crystal  symmetry  functional  volume [Å³ per atom]  measured
2H delafossite copper indium oxide  -  LDA  13.4  CuInO2 (R-3m): volume = 13.60 Å³/atom (diffraction)
ordered Ge0.25Sn0.75O2  #47  PET-OMAD-S (machine-learned potential)  11.5  -
zinc dichloride (ZnCl2)  #166  PBE+D3(BJ)  21.3  ZnCl2 (P21/c): volume = 25.10 Å³/atom (diffraction)
In3GaN4  Cm  PBE  14.9  -